Simulation summary

formula & space group & system & measured & method & remark & result \\
\hline
Ba2YTaO6 & I4/m & - & Ba2YTaO6 (Fm-3m): band gap 4.6 eV (powder, diffuse reflectance) & r²SCAN & - & calculated band gap 4.09 eV \\
Y4Ni3Bi8 & No. 115 & neutral Ni monovacancy (site 3 of 3), 30-site supercell, all Δμ = 0 relative to the elemental phases & - & LDA & doubtful: it includes the strain energy of another functional's geometry & formation energy 0.36 eV \\
Zr6Al2P & No. 157 & neutral Zr-on-Al antisite, 54-site supercell, all Δμ = 0 relative to the elemental phases & - & PET-OMat-S (machine-learned potential) & - & formation energy 1.46 eV \\
Cu6GaSn & No. 187 & - & - & r²SCAN & doubtful: the k-mesh, or the interpolation on it, may be too coarse & lattice constant a 5.329 Å; lattice constant c 4.273 Å \\
La4InGe & No. 11 & neutral La interstitial, 24 atoms per supercell & - & PBEsol & - & density of states within about 0.4 eV of the Fermi level 1.063 states/eV per atom \\
AlAsO4 & No. 4 & (1 0 0) surface plane, 13.3 Å slab & - & PBEsol & doubtful: a missing or small moment may come from starting with too little spin, or none & surface energy 1.89 J/m² \\
9R-BaGeO3 & - & - & - & rigid-ion Morse (force field) & - & bulk modulus 132 GPa \\
VMo3Ge5Si3 & No. 6 & Sb dopant on a Ge site (site 1 of 5), 1 of 10 replaced & - & r2SCAN+SOC & doubtful: it includes the strain energy of another functional's geometry & substitution energy 0.39 eV \\
CuGeAsSe & No. 160 & (11-20) surface plane, 5.9 Å slab & - & r2SCAN+SOC & doubtful & density of states within about 0.2 eV of the Fermi level 0.457 states/eV per atom \\
CdHgZn5Te7 & No. 160 & neutral Zn monovacancy (site 5 of 5), 42 atoms per supercell & - & PBEsol & - & calculated widest gap near the Fermi level 0.371 eV; calculated gap between filled and empty levels 0.000 eV \\
SmTl & No. 221 & (1 1 0) surface plane, 13.7 Å slab & - & PBEsol & - & calculated band gap 0.00 eV \\
Cu11Al & P-62m & - & - & OFR2 & doubtful & density of states within about 0.4 eV of the Fermi level 0.283 states/eV per atom \\
Mg2PbSe2Te & Cmc21 & - & - & SevenNet-0 (machine-learned potential) & - & shear modulus (Hill average) 10.19 GPa; Young's modulus (Hill average) 27.90 GPa; Poisson's ratio (Hill average) 0.369; longitudinal speed of sound in a polycrystal 3.274 km/s; transverse speed of sound in a polycrystal 1.491 km/s; elastic Debye temperature 156.5 K \\
CaZnGe & No. 187 & (11-20) surface plane, 6.3 Å slab & - & vdW-DF3-opt2 & - & density of states within about 0.2 eV of the Fermi level 0.578 states/eV per atom \\
MgLa2Zn3In4 & C222 & - & - & PBEsol & - & density of states within about 0.4 eV of the Fermi level 0.360 states/eV per atom \\
PrFe2Si2 & No. 139 & - & - & PBEsol & - & magnetic moment 0.33 μB per atom \\